Q: What does MACE-MPA-0 (machine-learned potential) give for AlO3Y in No. 221 (fixed LaAlO3 cell)?
A: The lowest optical phonon at the zone centre (negative if imaginary) is -133.8 cm⁻¹.

Task: estimate the DFT (PBE) result for Ti4ZnPbC2 in P-6m2.
Answer: volume 14.9 Å³/atom

Task: estimate the DFT (PBE) result for F4O2V3 in No. 31.
Answer: energy of formation -2.55 eV/atom

Task: estimate the HSE06@PBE result for ordered Na0.5Li0.5Ta0.5Nb0.5O3 in No. 146 (biaxially strained by +1.5% in the (0001) plane, cell otherwise fixed).
Answer: calculated smallest direct gap 5.006 eV

Q: What does DFT (PBE) give for Bi2SnTe4 in No. 119 (ε_[001] = +0.5%, uniaxial)?
A: The mean transverse strain is -0.017 %.

Q: What does DFT (PBE) give for Cu7MgO8 in No. 6?
A: The energy of formation is -0.66 eV/atom.

Task: estimate the DFT (PBE) result for GaPSe4 in No. 82 (biaxially strained by -3.6% in the (001) plane, cell otherwise fixed).
Answer: mean electron mass 0.64 m_e

Q: What does GFN1-xTB (tight binding) give for ordered AlP0.75As0.25 in No. 8?
A: The shear modulus (Hill average) is 35.76 GPa and the Young's modulus (Hill average) is 91.61 GPa.

Task: estimate the PET-OMAD-S (machine-learned potential) result for Al2As6Ga3In in No. 156 (-0.5% isotropic strain within the (11-20) plane).
Answer: volume 23.5 Å³/atom

Task: estimate the rev-vdW-DF2 result for ordered W0.5Mo0.5Te2 in No. 187.
Answer: elastic constant C33 46.72 GPa and elastic constant C44 20.81 GPa

Task: estimate the DFT (PBEsol) result for HfO4Sn in No. 65 (-0.5% isotropic strain within the (001) plane).
Answer: calculated band gap 2.35 eV

Q: What does DFT (PBEsol) give for Nd2BiO2 in I4/mmm (+1% biaxial strain in the (001) plane)?
A: The strain normal to the (001) plane is -0.978 %.

Experiment gives Mg0.5Zn0.5O (alloy, P63mc) a band gap of 4.5 eV (film).
Q: What does HSE06@PBE give for ordered Mg0.5Zn0.5O in No. 99 (ε_[001] = -1.5%, uniaxial)?
A: The calculated smallest direct gap is 4.690 eV.

Task: estimate the HSEsol result for CrHf4N6Nb in No. 164 (uniaxial [0001] strain of +2.4%, laterally clamped).
Answer: net moment 0.17 μB/atom

Q: What does DFT-LDA give for CoAgAl2 in P4/mmm (+1% uniaxial strain along [001])?
A: The net moment is 0.08 μB/atom.

Task: estimate the MACE-MPA-0 (machine-learned potential) result for ordered InGa0.5Al0.5O3 in No. 8.
Answer: volume 12.3 Å³/atom

Q: What does optB88-vdW give for MoN2Zr in No. 51?
A: The density of states within about 0.4 eV of the Fermi level is 0.342 states/eV per atom.

Q: What does DFT (PBEsol) give for HfNbO8Zr2 in No. 25 (ε_[100] = -1.5%, uniaxial)?
A: The longest distance from Hf to its first shell of neighbours is 2.064 Å and the mean transverse strain is 0.515 %.

Q: What does PET-OMAD-S+D3(BJ) (machine-learned potential) give for Bi6SeTe5 in No. 156 (-1% isotropic strain within the (0001) plane)?
A: The volume is 30.7 Å³/atom.

Measurements on unstrained AsGa (F-43m) find a volume of 22.59 Å³/atom (diffraction).
Q: What does PET-MAD-S 1.6 (machine-learned potential) give for zinc-blende AsGa (-1.2% isotropic strain within the (110) plane)?
A: The volume is 22.4 Å³/atom.

Task: estimate the MACE-MPA-0+D3(BJ) (machine-learned potential) result for Cd5Zn3S8 in Cm (remark: without LO-TO splitting).
Answer: top optical phonon 321 cm-1

Q: What does MACE-MPA-0 (machine-learned potential) give for NiSi2 in Fm-3m (+2.4% uniaxial strain along [001], other dimensions held)?
A: The energy relative to the unstrained cell is 4.984 meV/atom and the uniaxial stress, positive in tension is 4.808 GPa.

Task: estimate the HSE06@PBE result for Al2As2InP in No. 44.
Answer: calculated band gap 2.00 eV

Q: What does r2SCAN+rVV10 give for HfPdSi in No. 62?
A: The lowest optical phonon at the zone centre (negative if imaginary) is 100.2 cm⁻¹.